{"formula": "Sr2Ca2Mg2AsP3", "sg": "Cm, monoclinic", "xc": "DFT-LDA", "volume [Å3/atom]": 23.7}
{"formula": "AsSeI", "sg": "P21/m", "xc": "rev-vdW-DF2", "lowest Γ-point phonon frequency excluding acoustic modes (imaginary reported as negative) [cm⁻¹]": 62.48}
{"formula": "La4Se3S3", "sg": "Pmc2_1, orthorhombic", "xc": "GGA-PBEsol", "remark": "doubtful", "ε∞ (isotropic average)": 8.750, "static refractive index n(0) averaged over directions": 2.958}
{"formula": "BaHfSb2O8", "sg": "C2/m, monoclinic", "xc": "evGW@r²SCAN", "calculated band gap [eV]": 5.70}
{"formula": "RuPt5Al6", "sg": "C2/m, monoclinic", "xc": "SG4", "volume [Å3/atom]": 14.1}
{"formula": "Sc2B2AlN5", "sg": "R3m, rhombohedral", "xc": "r²SCAN", "hole effective mass mh* harmonically averaged over directions [m_e]": 0.505}
{"formula": "MgSnPAs", "sg": "I212121", "xc": "TPSS", "remark": "doubtful: it includes the strain energy of another functional's geometry", "heat of formation [eV atom⁻¹]": -0.36}
{"formula": "AgAlSiS4", "sg": "I-4, tetragonal", "case": "under biaxial strain of +1% in the (001) plane, other dimensions fixed", "xc": "GGA-PBEsol", "low-frequency dielectric constant": 8.1}
{"formula": "SrMgGaGe2", "sg": "I-4m2, tetragonal", "xc": "r²SCAN", "ab-plane ρ × λ [10⁻¹⁶ Ω m²]": 35.51, "c-axis resistivity–mean free path product [10⁻¹⁶ Ω m²]": 9.848, "Poisson's ratio (Hill)": 0.318, "longitudinal wave speed cL in a polycrystal [km s⁻¹]": 4.114, "S-wave velocity of the polycrystalline material [km s⁻¹]": 2.126, "θD from elastic constants [K]": 251.4}
{"formula": "BaTiF6", "sg": "R-3m, rhombohedral", "case": "under uniaxial strain of +2.4% in the [11-20] direction", "xc": "evGW@r²SCAN", "calculated band gap [eV]": 10.83}
{"formula": "RbSnAs", "sg": "P3m1", "xc": "GGA-PBEsol", "remark": "without LO-TO splitting", "highest optical phonon frequency at Γ [cm⁻¹]": 207}
{"formula": "MgZrIrCu", "sg": "F-43m, cubic", "xc": "HISS", "volume [Å3/atom]": 16.2}
{"formula": "Cr2N", "sg": "P6_3/mmc, hexagonal", "xc": "r²SCAN", "mean density of states in a window of roughly ±0.2 eV centred on EF [states/eV per atom]": 0.964}
{"formula": "Y3Ag3ZrTe8", "sg": "R-3m, rhombohedral", "xc": "rMS-RPBEl", "heat of formation [eV atom⁻¹]": -0.87}
{"formula": "MgHgBeS3", "sg": "Imm2", "case": "-1.5% biaxial strain in the (001) plane", "xc": "DFT-LDA", "volume [Å3/atom]": 19.5}
{"formula": "Ca3SiO", "sg": "Imma, orthorhombic", "case": "under biaxial strain of +2% in the (001) plane, other dimensions fixed", "xc": "GGA-PBEsol", "strain energy Es [meV per atom]": 7.664, "⟨σ∥⟩ (tension positive) [GPa]": 2.910}
{"formula": "LaPtTe", "sg": "P-6m2, hexagonal", "xc": "PET-OMat-S (machine-learned potential)", "volume [Å3/atom]": 25.7}
{"formula": "WC-type HfS", "sg": "P-6m2, hexagonal", "xc": "mBEEF", "mean density of states in a window of roughly ±0.4 eV centred on EF [states/eV per atom]": 0.100}
{"formula": "Sr2CuZn", "sg": "R3m, rhombohedral", "case": "under uniaxial strain of +1.2% in the [11-20] direction", "xc": "r²SCAN", "cell parameter along the c axis [angstrom]": 23.92, "volumetric mass density [g/cm3]": 3.838, "mean nearest-neighbor separation [angstrom]": 2.869, "shortest bond length from Zn to its first coordination sphere [angstrom]": 2.506, "maximum first-shell Zn–neighbour separation r_max [angstrom]": 2.528, "average transverse strain [%]": -0.453}
{"formula": "Nb2Mo4IrGa", "sg": "Pm, monoclinic", "xc": "HSE", "mean density of states in a window of roughly ±0.2 eV centred on EF [states/eV per atom]": 0.770}
{"formula": "AgBi3S6", "sg": "P-1", "case": "+1.6% uniaxial strain along [010]", "xc": "r²SCAN", "lowest Γ-point phonon frequency excluding acoustic modes (imaginary reported as negative) [cm⁻¹]": 29.59}
{"formula": "Bi7SbSe12", "sg": "Pm, monoclinic", "xc": "r²SCAN+D3(BJ)", "calculated band gap [eV]": 1.23}
{"formula": "ScRhCuSi", "sg": "F-43m", "xc": "HSE", "lowest Γ-point phonon frequency excluding acoustic modes (imaginary reported as negative) [cm⁻¹]": 90.09}
{"formula": "Mg2ZnSeTe2", "sg": "I-4m2, tetragonal", "xc": "LAK", "calculated band gap [eV]": 2.27}
{"formula": "Al5P3As2", "sg": "R3m, rhombohedral", "xc": "rSCAN", "electron effective mass [m_e]": 0.32}
{"formula": "La4C4SO3", "sg": "Cm, monoclinic", "xc": "DFT-LDA", "remark": "doubtful", "electron effective mass [m_e]": 1.97}
{"formula": "Si2SSe3", "sg": "C2", "xc": "GGA-PBEsol", "hole effective mass mh* harmonically averaged over directions [m_e]": 0.891, "modulus of rigidity (Hill average) [GPa]": 16.18, "Young's modulus (Voigt–Reuss–Hill average) [GPa]": 39.49, "Poisson's ratio (Hill)": 0.220, "longitudinal wave speed cL in a polycrystal [km s⁻¹]": 3.507}
{"formula": "AgHg2ScSe4", "sg": "I-42m, tetragonal", "xc": "r²SCAN", "lowest Γ-point phonon frequency excluding acoustic modes (imaginary reported as negative) [cm⁻¹]": 16.36}
{"formula": "CoPt", "sg": "Pmma, orthorhombic", "xc": "GGA-PBEsol", "remark": "not the ground state", "volume [Å3/atom]": 12.9, "experiment": "CoPt (P4/mmm): volume = 13.34 Å³/atom (diffraction)"}
{"formula": "Na2PbI4", "sg": "Cmmm, orthorhombic", "xc": "r²SCAN", "volume [Å3/atom]": 39.1}
{"formula": "Cd4Al", "sg": "Immm, orthorhombic", "xc": "GGA-PBEsol", "volumetric mass density [g/cm3]": 7.816, "mean nearest-neighbor separation [angstrom]": 2.955, "lattice constant a [angstrom]": 2.955, "length of lattice vector b [angstrom]": 4.260, "cell parameter along the c axis [angstrom]": 16.09, "average distance from the Cd site to its 12 nearest neighbors [angstrom]": 3.071}
{"formula": "2H-ScCuO2", "sg": "P6_3/mmc, hexagonal", "xc": "sX-LDA", "calculated band gap [eV]": 4.16, "experiment": "ScCuO2 (phase not stated): optical gap = 3.3 eV"}